Cs3Cu8Se6 (C2/m): calculated and measured properties

Volume
- measured: 22.98 Å³/atom (diffraction)
- calculated, DFT (PBE): 23.17 Å³/atom
- calculated, PET-OMat-S (machine-learned potential): 22.88 Å³/atom
- calculated, r2SCAN meta-GGA: 22.51 Å³/atom
- calculated, DFT (PBEsol): 21.58 Å³/atom
- calculated, r2SCAN+rVV10: 21.9 Å³/atom